Computed values

HISS run on LaIrH6 (R-3m), +2.4% biaxial strain in the (11-20) plane, other dimensions held finished: computed Eg = 3.92 eV
DFT (LDA) run on lonsdaleite elemental silicon, -1% uniaxial deformation along [0001] finished: V/N = 19.5 Å³ per atom [experiment: unstrained Si (Fd-3m): volume 20.02 Å³/atom (300 K, diffraction)]
DFT-r2SCAN run on Mg4Ga4P3N (I4mm, No. 107) finished: V/N = 17.8 Å³ per atom
DFT-HSE06 run on CrCu3 (Pm-3m) (remark: not the ground state; without LO-TO splitting) finished: top zone-centre optical mode = 245 1/cm